## ordered In0.25Ga0.5Al0.25As [Pmm2, #25]
r²SCAN results
calculated widest band gap in the vicinity of the Fermi level: 0.850 eV
calculated E_gap (HOMO-LUMO): 0.850 eV

## ScIn2Se4 [R-3m, #166]
r2SCAN+D3(BJ) results
density of states N(E) averaged over approximately EF ± 0.2 eV: 0.504 states/eV per atom

## Ti2Ag [I4/mmm, #139]
rMS-RPBEl results
density of states N(E) averaged over approximately EF ± 0.4 eV: 0.730 states/eV per atom

## TaNi3Al2 [P4/mmm, #123]
N12 results
cell volume per atom: 12.3 Å³/atom

## WMoCr [P4/nmm, #129], (1 0 0)-oriented surface, 6.1 Å film
LDA results
density of states N(E) averaged over approximately EF ± 0.2 eV: 1.250 states/eV per atom

## NiWO4 [P2/c, #13]
r²SCAN results
remark: not the ground state
largest on-site spin moment: 1.647 μ_B
experiment: ordered moment 2.25 μB (single crystal, for Ni, single-crystal neutron diffraction)

## YPdGe2 [P21/m, #11], zirconium substitutional on yttrium (ZrY), 1 in 8
r²SCAN results
density of states N(E) averaged over approximately EF ± 0.4 eV: 0.325 states/eV per atom

## MgPd2As [Cmcm, #63]
v2-sregTM results
density of states N(E) averaged over approximately EF ± 0.2 eV: 0.368 states/eV per atom

## K2HF [R-3m], (10-10) surface, 6.7 Å film
r²SCAN results
electron affinity (EA): 1.02 eV

## CoCu3 [P-6m2, #187], (11-20)-oriented surface, 5.0 Å film
r²SCAN results
calculated band gap: 0.00 eV

## RhSn2 [I4/mcm, #140], bismuth substitutional on tin (BiSn), 1 in 16
HSE results
ΔE_sub: 0.65 eV

## V3N2 [R-3c, #167], (0001)-oriented surface, 4.7 Å film
GGA-PBEsol results
workfunction: 5.22 eV